Calculated properties

| formula | space group | case | functional | volume [A^3/atom] | experimental value |
|---|---|---|---|---|---|
| BaZn2GeAl | I4mm, No. 107 | - | vdW-DF3-opt2 | 21.7 | - |
| Na2ThP2 | P-3m1, No. 164 | +3% uniaxial strain along [0001] | r2SCAN | 25.0 | - |
| Na3H2F | Immm, No. 71 | - | PET-MAD-S 1.6 (machine-learned potential) | 12.9 | - |
| CsRb2NbSe3Te | Cm, No. 8 | - | LDA | 35.4 | - |
| CrMoPt4 | P4/mmm, No. 123 | - | MACE-MPA-0 (machine-learned potential) | 15.0 | - |
| BeO | P42/mnm, No. 136 | - | PET-MAD-S 1.6 (machine-learned potential) | 7.1 | volume = 6.97 Å³/atom (diffraction) |
| ordered AlAs0.2Sb0.8 | R3m, No. 160 | at 1.5 GPa | r²SCAN+D3(BJ) | 27.1 | - |
| NbCr2C2 | R-3m, No. 166 | - | HSE06 | 10.2 | - |
| Li3PSe4 | P-43m, No. 215 | - | SCAN+rVV10 | 29.8 | - |
| Ti2SnPtS8 | P3m1, No. 156 | - | r²SCAN+rVV10 | 20.3 | - |
| ordered Mg0.2Hg0.6Zn0.2Te | R3m, No. 160 | +2.4% uniaxial strain along [11-20] | r2SCAN | 34.0 | - |
| SrAg2S2 | P-3m1, No. 164 | - | r2SCAN | 22.3 | - |
| HfWRuC | P-6m2, No. 187 | - | SevenNet-l3i5 (machine-learned potential) | 13.9 | - |
| ordered Sn0.5Ge0.5 | P63mc, No. 186 | - | BLYP | 32.3 | - |
| RuCo4Al5 | P4/mmm, No. 123 | - | MACE-MPA-0 (machine-learned potential) | 12.0 | - |
| Rh3PtGa2 | P2/m, No. 10 | +2% biaxial strain in the (001) plane | HSE06 | 14.2 | - |
| NaLi3Zn2Ge2Se8 | P1 | - | r2SCAN | 24.4 | - |
| Ca3La2 | R-3m, No. 166 | at 4 GPa | PET-OMat-S (machine-learned potential) | 34.3 | - |
| ZrSn2S3Se3 | P3m1, No. 156 | - | HSE06+D3(BJ) | 23.0 | - |
| ordered Sc0.625In0.375N | R-3m, No. 166 | - | r2SCAN | 11.8 | - |
| Ti2Zr2BiSb | Cmcm, No. 63 | - | SOGGA | 20.7 | - |
| Nb2AlN | P63/mmc | - | r²SCAN-L | 14.0 | - |
| V2Ir3Si | P4/mmm, No. 123 | - | PBEsol | 13.3 | - |
| WRu3Al2 | P4/mmm, No. 123 | - | r2SCAN | 13.8 | - |
| Sr2MgAu | Amm2, No. 38 | - | WC | 32.2 | - |
| ordered Cd0.4Zn0.6S | Imm2, No. 44 | - | r2SCAN | 21.7 | - |
| Cu5InSb | P4/mmm, No. 123 | - | PBEsol | 15.2 | - |
| Nb3Au2 | I4/mmm, No. 139 | - | r²SCAN-L | 17.9 | volume = 17.34 Å³/atom (diffraction) |
| B2 YRh | Pm-3m, No. 221 | - | LDA | 18.8 | volume = 19.77 Å³/atom (diffraction) |
| Ba2ReH7 | Cm | - | MS-B86bl | 14.7 | - |
| MgCd3O4 | P-43m | -1.5% uniaxial strain along [110] | HSE06 | 15.0 | - |
| MgRhZn | Amm2 | +3% biaxial strain in the (100) plane | PET-OMAD-S (machine-learned potential) | 15.0 | - |